First-principles data

TiZn2 intermetallic (P63/mmc), uniaxially strained by -1% along [11-20] | GGA-PBE | net magnetization: 0.41 μ_B/atom
iron nickel boride (FeNiB) (Fmmm), (100)-plane biaxial strain: -1.5% | RPBE | net magnetization: 0.63 μ_B/atom
lanthanum cobalt arsenide (LaCo2As2) (I4/mmm), (001)-plane biaxial strain: -1.5% | LDA | net magnetization: 0.27 μ_B/atom [measured: unstrained LaCo2As2 (I4/mmm): saturation moment per atom = 0.2 μB (single crystal, 2 K, magnetization against field)]
TiNb3Co8 intermetallic (P-4m2) | LDA | net magnetization: 0.04 μ_B/atom